corundum-type V2O3 (R-3c), (0001) surface, 7.2 Å film; WC (remark: doubtful: it includes the strain energy of another functional's geometry); surface energy 1.78 J/m²
Ga2SbBi (R3m), (11-20) surface, 4.5 Å film; r2SCAN; surface energy 0.38 J/m²
zinc-blende AlP (F-43m); r2SCAN; volume 20.6 Å³ per atom
ordered Cd0.5Zn0.5S0.5Se0.5(11-20) surface (P3m1), 8.2-Å-thick slab; PBEsol+D3(BJ); ionization potential 6.03 eV
ordered Ta0.5Nb0.5N (P3m1); r2SCAN; lattice constant a 2.962 Å; lattice constant c 16.82 Å
hcp Al, V_Al× center, supercell of 36 atoms; PBEsol; density of states within about 0.4 eV of the Fermi level 0.450 states/eV per atom
CaMgC4 (Cm); PBE; lowest optical phonon at the zone centre (negative if imaginary) 107.9 cm⁻¹; mean electronic relative permittivity 4.186
RbGaF4, (100) film, about 7 Å thick (on the ordered crystal's own axes); LDA; ionization potential 8.90 eV
Fe2RhCo(001) surface (Cmcm), 6.2-Å-thick slab; PBE; density of states within about 0.2 eV of the Fermi level 0.730 states/eV per atom; spin polarisation near the Fermi level -67.45 %; largest spin moment on one atom 3.057 μB
ordered Hf0.5Ti0.5Si2 (F222); PBEsol; lattice constant a 4.902 Å; lattice constant b 8.393 Å; lattice constant c 8.703 Å; density 6.284 g/cm³; mean distance to the nearest neighbour 2.579 Å; shortest distance between two atoms 2.564 Å
MgSbSe3 (R-3), isolated sheet, layer count 1; PBE+D3(BJ); calculated band gap 1.05 eV
hexagonal La2O3(0001) surface (P-3m1), 18.1-Å-thick slab; PBEsol; calculated smallest direct gap 3.972 eV [experiment: La2O3 (C-form, Ia-3): optical gap 5.6 eV (film, onset of strong absorption, UV absorption edge)]
ordered Mg0.5Zn0.5Si0.5Ge0.5O3 (R3); PBEsol; volume 9.4 Å³ per atom
LaYGeI2 (R3m), isolated sheet, 2-layer slab; MACE-MPA-0+D3(BJ) (machine-learned potential); cleavage energy 0.31 J/m²
Ba2As2Se5 (P21), V_As× center (site 4 of 4), supercell of 36 atoms; PBE; calculated widest gap near the Fermi level 0.658 eV; calculated gap between filled and empty levels 0.133 eV [experiment: undoped Ba2As2Se5 (monoclinic Ba2As2Se5 type, P21): band gap 1.45 eV (powder, diffuse reflectance)]
rhombohedral Al4C3(11-20) surface, 6.7-Å-thick slab; r2SCAN (remark: doubtful: it includes the strain energy of another functional's geometry); surface energy 1.98 J/m²
CdSnCl4 (C2/m), isolated sheet, 2-layer slab; GLLB-SC; calculated band gap 4.60 eV
GeSe, Al substituting for Ge in a sheet, 25% Al; PW91; work function 4.01 eV
GeSi2O6 (C2), Bi substituting for Ge, 1 in 4; HSE06@PBE; calculated widest gap near the Fermi level 3.497 eV; calculated gap between filled and empty levels 1.507 eV; net spin moment of the cell 1 μB; largest spin moment on one atom 0.150 μB
Na2LiN3O6 (Imm2); PBEsol; transverse speed of sound in a polycrystal 1.942 km/s; elastic Debye temperature 283.4 K
Te(001) surface (Pm-3m), 16.0-Å-thick slab; PBE; surface energy 0.16 J/m²
NiCrO4, isolated sheet; PBE; work function 7.37 eV
Mo3Al(010) surface (Immm), 4.4-Å-thick slab; r2SCAN; work function 4.77 eV
BaCuP (P63/mmc), V_Ba× center, 24-atom simulation cell, with respect to the elemental phases; RPBE (remark: doubtful: it includes the strain energy of another functional's geometry); defect formation energy 2.83 eV
tetragonal AgI (P4/nmm), sheet, 1 layer; r2SCAN+rVV10; ionization potential 5.94 eV
BaThBr6 (Pmma), Ba_i× center, 32-atom simulation cell, with respect to the elemental phases; SevenNet-l3i5 (machine-learned potential) (remark: doubtful: it includes the strain energy of another functional's geometry); defect formation energy -1.09 eV
Ni2Cu3Ag (Amm2); EAM (force field); shear modulus (Hill average) 30.21 GPa; Young's modulus (Hill average) 83.18 GPa; highest zone-centre vibration of the computed cell 254.8 cm⁻¹; energy of mixing from NiCu2 and NiAg2 in the I4/mmm structure 44.08 meV/atom; Poisson's ratio (Hill average) 0.377; longitudinal speed of sound in a polycrystal 4.104 km/s
ordered Mg0.25Cd0.5Zn0.25S (Pm); r2SCAN+D4; calculated widest gap near the Fermi level 2.253 eV; calculated gap between filled and empty levels 2.253 eV
tetradymite-type Bi2Te2Se, isolated sheet, 3-layer slab; HSEsol; electron affinity 4.74 eV
cubic PdSe2(001) surface, 9.3-Å-thick slab; PET-OMAD-S (machine-learned potential); surface energy 0.32 J/m²
Pd5Ni(10-10) surface (P-3m1), 9.6-Å-thick slab; PBE; surface energy 1.54 J/m²
InGaAlN3(001) surface (P21), 9.8-Å-thick slab; PBE0@PBE; ionization potential 7.30 eV